{"formula": "Bi₃SbTe₆", "case": "two-dimensional crystal, biaxial in-plane strain ε = +3.2%", "xc": "HSE06@PBE", "theoretical smallest direct gap [eV]": 1.449}
{"formula": "layered hexagonal aluminium nitride", "sg": "P6₃/mmc", "case": "+1.5% biaxial strain parallel to (10-10), zero out-of-plane strain", "xc": "HSE06@PBE", "theoretical smallest direct gap [eV]": 4.237, "experimental value": "AlN (F-43m): smallest direct gap = 5.93 eV (film, spectroscopic ellipsometry)"}
{"formula": "Ba2BiTaO6", "sg": "R-3", "case": "-3% biaxial strain in the (0001) plane", "xc": "vdW-DF2", "theoretical smallest direct gap [eV]": 2.807, "experimental value": "Ba2BiTaO6 (R-3): band gap = 3.2 eV (film, 40 nm, optical absorption)"}
{"formula": "defect chalcopyrite mercury gallium sulfide", "xc": "GW (G0W0 from PBE)", "theoretical smallest direct gap [eV]": 2.686, "experimental value": "smallest direct gap = 2.84 eV (thiogallate, 300 K, optical)"}
{"formula": "zinc blende SiGe", "xc": "GGA-PBE", "theoretical smallest direct gap [eV]": 1.272}
{"formula": "Y2Sc2GaN5", "sg": "R3m", "case": "-2% biaxial strain in the (0001) plane", "xc": "MS2", "theoretical smallest direct gap [eV]": 1.272}
{"formula": "HfPtS4", "sg": "P2/m", "case": "+2% biaxial strain in the (100) plane", "xc": "GW (G0W0 from PBE)", "remark": "doubtful: the step to a band edge, which was taken from another method's bands, may not hold here", "theoretical smallest direct gap [eV]": 1.489}
{"formula": "MgS₂", "sg": "R-3m", "case": "C2/m starting geometry", "xc": "GW (G0W0 from PBE)", "theoretical smallest direct gap [eV]": 2.431}
{"formula": "cubic dirubidium selenide", "case": "+2.4% biaxial strain parallel to (110), zero out-of-plane strain", "xc": "GW (G0W0 from PBE)", "theoretical smallest direct gap [eV]": 3.353}
{"formula": "BaSnGe₃O₉", "sg": "P-6c2", "case": "at 4 GPa", "xc": "HSE06@PBE", "theoretical smallest direct gap [eV]": 5.161}
{"formula": "Hf₃ZrO₈", "sg": "Amm2", "case": "+3% uniaxial strain parallel to [001]", "xc": "GGA-PBEsol", "theoretical smallest direct gap [eV]": 4.497}
{"formula": "Lu₈O₈STe₃", "sg": "P4/mmm", "xc": "GGA-PBE", "theoretical smallest direct gap [eV]": 1.314}
{"formula": "Mg4CdZnAs4", "sg": "Pm", "xc": "LDA", "theoretical smallest direct gap [eV]": 0.428}
{"formula": "YNbO₄ (yttrium orthoniobate)", "sg": "Cmmm", "case": "at 2.5 GPa", "xc": "GGA-PBEsol", "theoretical smallest direct gap [eV]": 2.392, "experimental value": "YNbO4 (monoclinic fergusonite, C2/c) at ambient pressure: band gap = 4.55 eV (powder, UV-vis diffuse reflectance)"}
{"formula": "NbMnCoAl", "sg": "F-43m", "xc": "r²SCAN", "theoretical smallest direct gap [eV]": 0.429}
{"formula": "PtTe₂ (platinum ditelluride)", "case": "two-dimensional crystal", "xc": "r²SCAN", "theoretical smallest direct gap [eV]": 1.288}
{"formula": "Si₃N₄ (trisilicon tetranitride)", "sg": "I-43d", "case": "lattice fixed to that of Ge₃N₄", "xc": "HSE06@PBE", "theoretical smallest direct gap [eV]": 4.000, "experimental value": "unstrained Si3N4 (cubic spinel, Fd-3m): band gap = 4.8 eV (powder, soft X-ray absorption and emission spectroscopy)"}
{"formula": "α-quartz germanium(IV) oxide", "sg": "P3₂21", "xc": "PBE+D2", "theoretical smallest direct gap [eV]": 3.533, "experimental value": "band gap = 6.6 eV (hexagonal, quartz type)"}
{"formula": "CdZnTe₂", "sg": "P3m1", "xc": "HSE06@PBE", "theoretical smallest direct gap [eV]": 1.340}
{"formula": "rock salt sodium bromide", "case": "at 4 GPa", "xc": "GLLB-SC", "theoretical smallest direct gap [eV]": 8.079, "experimental value": "NaBr (rock-salt, Fm-3m) at ambient pressure: band gap = 7.5 eV (approximate)"}
{"formula": "SrPbSnTiO₆", "sg": "I-4", "xc": "r²SCAN", "theoretical smallest direct gap [eV]": 3.358}
{"formula": "monoclinic GaAlO₃", "case": "+3.6% biaxial strain parallel to (010), zero out-of-plane strain", "xc": "HSE06@PBE", "theoretical smallest direct gap [eV]": 4.433, "experimental value": "GaAlO3 (alloy, R-3c): band gap = 6.45 eV (film, XPS energy-loss onset)"}
{"formula": "MgGeN₂ (magnesium germanium nitride)", "sg": "P3m1", "xc": "GGA-PBEsol", "remark": "doubtful: the gap is so narrow that the bands may be crossed or inverted", "theoretical smallest direct gap [eV]": 0.138, "experimental value": "MgGeN2 (Pna21): band gap = 4.28 eV (film, optical transmittance)"}
{"formula": "BaSrTi₂O₆ (BST 50/50)", "sg": "Imm2", "xc": "GGA-PBE", "theoretical smallest direct gap [eV]": 2.139, "experimental value": "BaSrTi2O6 (alloy, Pm-3m): smallest direct gap = 3.96 eV (film, optical transmittance)"}